First-principles data

Crystal  Symmetry  System  Method  Remark  Result  lab value
RuAgF6  R-3  neutral Ag interstitial (Ag_i), supercell size: 32 atoms  AM05  -  calculated largest eigenvalue gap in the neighborhood of the Fermi level 0.499 eV; calculated energy of the lowest unoccupied state relative to the highest occupied state 0.000 eV  -
RaAgSF  P4/nmm  Zn substituting for Ag, 1 in 8  r2SCAN  -  calculated largest eigenvalue gap in the neighborhood of the Fermi level 1.764 eV; calculated energy of the lowest unoccupied state relative to the highest occupied state 0.000 eV  -
HfSiO4  I41/amd  W substituting for Si, 1 in 8  HSE06  -  calculated largest eigenvalue gap in the neighborhood of the Fermi level 3.432 eV; calculated energy of the lowest unoccupied state relative to the highest occupied state 2.290 eV; total magnetization of the cell 2 μ_B  undoped HfSiO4 (amorphous): band gap = 6.0 eV
BaTiNiP2  I-4m2  neutral Ti-on-Ni antisite defect (Ti_Ni), supercell size: 25 atoms  HSE06  -  calculated largest eigenvalue gap in the neighborhood of the Fermi level 0.201 eV; calculated energy of the lowest unoccupied state relative to the highest occupied state 0.000 eV  -
Sr8AuP5  I-4  P-site Se (Se_P) (site 2 of 2), site fraction 1/10  B1WC  -  calculated largest eigenvalue gap in the neighborhood of the Fermi level 1.071 eV; total magnetization of the cell 1 μ_B; highest spin magnetic moment among all atomic sites 0.050 μ_B  -
In2Ge2O7  Fd-3m  P substituting for Ge, 1 in 8  HSE06  -  calculated largest eigenvalue gap in the neighborhood of the Fermi level 2.755 eV; calculated energy of the lowest unoccupied state relative to the highest occupied state 0.000 eV  undoped In2Ge2O7 (C2/m): band gap = 4.43 eV
ceria (CeO2)  Fm-3m  neutral Zn in an interstitial position (Zn_i), supercell size: 24 atoms  PBEsol  -  calculated largest eigenvalue gap in the neighborhood of the Fermi level 2.052 eV; calculated energy of the lowest unoccupied state relative to the highest occupied state 0.000 eV  undoped CeO2 (cubic, Fm-3m): band gap = 3.2 eV
LaH2Cl  -  neutral La vacancy in a sheet, 72-atom cell  HSE12s  doubtful: the cell's symmetry or starting geometry may have kept it from a lower structure  calculated largest eigenvalue gap in the neighborhood of the Fermi level 1.217 eV; calculated energy of the lowest unoccupied state relative to the highest occupied state 0.749 eV  -
InAl5Sb6  Pm  neutral Sb monovacancy (V_Sb) (site 2 of 6), supercell size: 24 atoms  HSE06  -  calculated largest eigenvalue gap in the neighborhood of the Fermi level 0.492 eV; calculated energy of the lowest unoccupied state relative to the highest occupied state 0.000 eV  -
ilmenite NiTiO3  -  Ti-site W (W_Ti), site fraction 1/8  r2SCAN+rVV10  not the ground state; doubtful  calculated largest eigenvalue gap in the neighborhood of the Fermi level 1.479 eV; calculated energy of the lowest unoccupied state relative to the highest occupied state 0.099 eV  -
Ga3Al2As3Sb2  C2  -  r2SCAN+D3(BJ)-ATM+SOC  -  calculated largest eigenvalue gap in the neighborhood of the Fermi level 0.568 eV; calculated energy of the lowest unoccupied state relative to the highest occupied state 0.568 eV  -
CdZn5S5Se  R3  neutral S-on-Se antisite defect (S_Se), supercell size: 48 atoms  DD-r2SCANH  -  calculated largest eigenvalue gap in the neighborhood of the Fermi level 3.508 eV; calculated energy of the lowest unoccupied state relative to the highest occupied state 3.508 eV  -
AgNCO  P2_1/m  Ag-site Se (Se_Ag), site fraction 1/8  DD-r2SCANH  -  calculated largest eigenvalue gap in the neighborhood of the Fermi level 2.368 eV; calculated energy of the lowest unoccupied state relative to the highest occupied state 2.271 eV; total magnetization of the cell 1 μ_B; highest spin magnetic moment among all atomic sites 0.415 μ_B  -
Li2PbF6  R3  Li-site Mn (Mn_Li) (site 1 of 2), site fraction 1/8  HISS  -  calculated largest eigenvalue gap in the neighborhood of the Fermi level 4.392 eV; calculated energy of the lowest unoccupied state relative to the highest occupied state 0.119 eV; total magnetization of the cell 6 μ_B; highest spin magnetic moment among all atomic sites 4.157 μ_B  -
normal spinel MgAl2O4  -  -  DD-r2SCANH  -  calculated largest eigenvalue gap in the neighborhood of the Fermi level 9.294 eV; calculated energy of the lowest unoccupied state relative to the highest occupied state 9.294 eV  -
CaBi2TiO6  R3  Bi-site Cd (Cd_Bi) (3-fold site), site fraction 1/6  sX-LDA  -  calculated largest eigenvalue gap in the neighborhood of the Fermi level 2.260 eV; calculated energy of the lowest unoccupied state relative to the highest occupied state 1.025 eV; total magnetization of the cell 1 μ_B; highest spin magnetic moment among all atomic sites 0.296 μ_B  -
Zr3TiO8  Fmm2  Zr-site Hf (Hf_Zr) (4-fold site), site fraction 1/6  DD-PBE0  -  calculated largest eigenvalue gap in the neighborhood of the Fermi level 5.044 eV; calculated energy of the lowest unoccupied state relative to the highest occupied state 5.044 eV  -
SnGe6Si9  Pm  -  HSEsol  -  calculated largest eigenvalue gap in the neighborhood of the Fermi level 0.454 eV; calculated energy of the lowest unoccupied state relative to the highest occupied state 0.454 eV  -
Ga3Al2Sb5  C2  Al-site B (B_Al), site fraction 1/8  B1WC  -  calculated largest eigenvalue gap in the neighborhood of the Fermi level 1.495 eV; calculated energy of the lowest unoccupied state relative to the highest occupied state 1.495 eV  Al0.4Ga0.6Sb (alloy, F-43m): band gap = 1.16 eV (300 K, cast ingot, p-type 8.6e17 to 2.8e18 cm-3, optical)
CaPS3  -  neutral Ca monovacancy (V_Ca) in a sheet, supercell size: 40 atoms  HISS  -  calculated largest eigenvalue gap in the neighborhood of the Fermi level 3.699 eV; total magnetization of the cell 2 μ_B; highest spin magnetic moment among all atomic sites 0.290 μ_B  -
In3Ga2N5  I-4m2  Al substituting for Ga, 1 in 10  PBE0  -  calculated largest eigenvalue gap in the neighborhood of the Fermi level 1.849 eV; calculated energy of the lowest unoccupied state relative to the highest occupied state 1.849 eV  -
zinc-blende ZnTe  -  Zn-site Ga (Ga_Zn), 3.7% Ga substitution  DD-RSH-CAM  doubtful: the k-mesh, or the interpolation on it, may be too coarse  calculated largest eigenvalue gap in the neighborhood of the Fermi level 1.333 eV; total magnetization of the cell 1 μ_B; highest spin magnetic moment among all atomic sites 0.260 μ_B  undoped ZnTe (F-43m): band gap = 2.26 eV
Sr2CoTaO6  Fm-3m  Sr-site K (K_Sr), site fraction 1/8  PBEsol  -  calculated largest eigenvalue gap in the neighborhood of the Fermi level 0.653 eV; calculated energy of the lowest unoccupied state relative to the highest occupied state 0.000 eV  -
HMnNiO3  Cmc21  neutral Li interstitial, 24-atom cell  HSE06  -  calculated largest eigenvalue gap in the neighborhood of the Fermi level 1.392 eV; calculated energy of the lowest unoccupied state relative to the highest occupied state 0.299 eV; total magnetization of the cell 1 μ_B; highest spin magnetic moment among all atomic sites 4.437 μ_B  -
ScGaAlInN4  Pm  Sc-site Cd (Cd_Sc), site fraction 1/4  HSE06  -  calculated largest eigenvalue gap in the neighborhood of the Fermi level 1.553 eV; calculated energy of the lowest unoccupied state relative to the highest occupied state 1.029 eV; total magnetization of the cell 1 μ_B; highest spin magnetic moment among all atomic sites 0.507 μ_B  -
KCuZrSe3  Cmcm  Se-site Bi (Bi_Se) (3-fold site), site fraction 1/18  HSE06  -  calculated largest eigenvalue gap in the neighborhood of the Fermi level 0.516 eV; calculated energy of the lowest unoccupied state relative to the highest occupied state 0.000 eV  undoped KCuZrSe3 (Cmcm): band gap = 0.9 eV (powder, diffuse reflectance)
MgZn7SeTe7  Cm  neutral Te monovacancy (V_Te) (site 7 of 7), supercell size: 32 atoms  B3PW91  -  calculated largest eigenvalue gap in the neighborhood of the Fermi level 2.418 eV; calculated energy of the lowest unoccupied state relative to the highest occupied state 2.418 eV  -
In5GaP3As3  Cm  neutral Ga-on-P antisite defect (Ga_P) (site 1 of 3), supercell size: 36 atoms  r2SCAN  -  calculated largest eigenvalue gap in the neighborhood of the Fermi level 0.260 eV; calculated energy of the lowest unoccupied state relative to the highest occupied state 0.000 eV  -
KGaPo2  I4/mcm  -  HSE06  -  calculated largest eigenvalue gap in the neighborhood of the Fermi level 1.042 eV; calculated energy of the lowest unoccupied state relative to the highest occupied state 1.042 eV  -
NaAuPbTe2  P-1  -  HSE06  -  calculated largest eigenvalue gap in the neighborhood of the Fermi level 1.474 eV; calculated energy of the lowest unoccupied state relative to the highest occupied state 1.474 eV  -
BeZn3Te4  P3m1  Be-site Al (Al_Be), site fraction 1/4  HSE06  -  calculated largest eigenvalue gap in the neighborhood of the Fermi level 1.390 eV; calculated energy of the lowest unoccupied state relative to the highest occupied state 0.000 eV  -
RbAu2PSe4  I222  Ge substituting for P, 1 in 4  HSE06  -  calculated largest eigenvalue gap in the neighborhood of the Fermi level 1.819 eV; calculated energy of the lowest unoccupied state relative to the highest occupied state 0.000 eV  -